Computed values

Cd2SeS [Pmn21]; PBE; largest Se–ligand distance in the first coordination shell: 2.683 Å
Mg3ZnO4 [Pm-3m], +1% biaxial strain in the (001) plane; HSE06@PBE; calculated band gap: 3.87 eV
CuAuReCl$_6$ [No. 146]; rSCAN; maximum spin magnetic moment on a single atom: 2.181 μB
BiSb$_3$Te$_6$ [No. 166]; PBE+D3(BJ); density: 6.961 g/cm^3; ⟨d$_{NN}$⟩: 3.044 Å; lattice constant a: 8.605 Å; lattice parameter c: 29.91 Å
Ni2Cu5 [C2/m], +3.6% biaxial strain in the (001) plane; CHGNet 0.3.0 (machine-learned potential); total energy per atom referenced to zero strain: 10.14 meV atom⁻¹; direction-averaged in-plane stress σ$_{ip}$ (positive for tension): 3.638 GPa
PbCuS$_2$ [No. 123]; LDA; cell volume per atom: 19.6 Å³/atom
Li$_2$SrTa$_2$S$_7$ [No. 139]; PBE (remark: doubtful: the average over energy may be far from the value at the Fermi level itself, and can even change the other way); DOS near E$_F$ (about ±0.4 eV): 0.153 states/eV per atom
klockmannite CuSe [No. 194]; PET-OMat-S (machine-learned potential) (remark: doubtful: it includes the strain energy of another functional's geometry); formation energy per atom: -0.11 eV/atom; vs experimental value: formation enthalpy -39.5 kJ/mol, or -0.205 eV/atom (298 K)
MgCdAl$_4$O$_8$ [No. 216]; LDA; electron band mass: 0.34 mₑ
In$_4$P$_2$AsSb [No. 160]; PBEsol; cell volume per atom: 28.3 Å³/atom
W$_3$MoSe$_{12}$ [No. 99]; PBEsol; calculated band gap: 0.00 eV
In$_3$GaAs$_4$ [No. 25], (001) in-plane biaxial strain of +1%; SevenNet-0 (machine-learned potential); cell volume per atom: 28.4 Å³/atom
InAl2GaPAs3 [Pm], +0.5% biaxial strain in the (001) plane; PBEsol (remark: doubtful); orientationally averaged effective hole mass (harmonic average): 0.167 mₑ
β-CoAl, uniaxial ε_[111] = +4.5%, ε$_⊥$ = 0; SevenNet-0 (machine-learned potential); total energy per atom referenced to zero strain: 20.14 meV atom⁻¹; uniaxial stress (tension positive): 11.09 GPa
HfZr2WC4 [Cm]; PET-OMAD-S (machine-learned potential); formation energy per atom: -0.76 eV/atom
Mg$_3$PAs [No. 25], (010) in-plane biaxial strain of -1.5%; PBEsol; total energy per atom referenced to zero strain: 3.507 meV atom⁻¹; direction-averaged in-plane stress σ$_{ip}$ (positive for tension): -1.671 GPa
KH$_2$PO$_3$Te [No. 8]; HSE06@PBE; calculated direct gap E$_g$,dir: 4.144 eV
open-framework Si (Si24), (001) in-plane biaxial strain of -0.75%; PBE; largest Si–ligand distance in the first coordination shell: 2.391 Å; relative change in the (001) interplanar spacing: 0.421 %
yavapaiite-type BaMoP$_2$O$_8$, (001) in-plane biaxial strain of +2%; LDA; maximum spin magnetic moment on a single atom: 1.545 μB; vs experimental value: BaMoP2O8 (C2/m): ordered moment 1.42 μB (for Mo, with a calculated covalent form factor, at 1.5 K, by neutron diffraction, on a powder)
MgTe [No. 225]; PBEsol; density: 4.895 g/cm^3; ⟨d$_{NN}$⟩: 2.954 Å; lattice constant a: 5.907 Å; average of the 6 shortest interatomic distances from the Mg site: 2.954 Å; vs experimental value: MgTe (wurtzite, P63mc): density 3.85 g/cm³
Zn$_2$In$_2$O$_5$ [No. 194]; PBEsol+D3; formation energy per atom: -1.66 eV/atom
Cr2O3 [R-3c], -1% biaxial strain in the (10-10) plane; PBEsol; calculated direct gap E$_g$,dir: 1.459 eV; vs experimental value: Cr2O3 (corundum, R-3c): smallest direct gap 3.2 eV (film, 300 K, UV-Vis-IR absorption)
L12 La$_3$In; rVV10; cell volume per atom: 33.4 Å³/atom; vs experimental value: volume 32.88 Å³/atom (diffraction)
PbZrO$_3$ [No. 140]; LDA; electron band mass: 0.31 mₑ
Janus SnSSe [P3m1], at 2 GPa; GW (G0W0@PBE); calculated direct gap E$_g$,dir: 1.769 eV
Ta$_5$NbC$_2$N$_4$ [No. 8]; PET-OMat-S (machine-learned potential); min. optical phonon freq. at Γ (imag. as negative): 147.3 cm⁻¹
Pb$_2$ZrTiO$_6$ [No. 25], (010) in-plane biaxial strain of -1%; RPBE; calculated direct gap E$_g$,dir: 2.392 eV
β-Si3N4 [P63/m], at 6 GPa; PBEsol; lattice constant a: 7.585 Å; lattice parameter c: 2.898 Å; density: 3.226 g/cm^3; ⟨d$_{NN}$⟩: 1.728 Å; smallest first-neighbour distance of nitrogen: 1.725 Å; largest N–ligand distance in the first coordination shell: 1.734 Å; vs experimental value: Si3N4 (β, P63/m) at ambient pressure: a = 7.608, c = 2.91 Å, density 3.1 g/cm³ (ceramic, hot-pressed)
4H-SnS$_2$ [No. 186]; PET-MAD-S 1.6+D3(BJ) (machine-learned potential); formation energy per atom: -0.60 eV/atom; vs experimental value: SnS2 (P-3m1): formation enthalpy -167 kJ/mol (298 K)
FeTe, sheet; PBE; electron work function: 4.24 eV
AlGa$_4$As$_5$ [No. 160]; GFN1-xTB (tight binding); cell volume per atom: 23.6 Å³/atom
WNi2Al [Fm-3m]; WC; cell volume per atom: 12.6 Å³/atom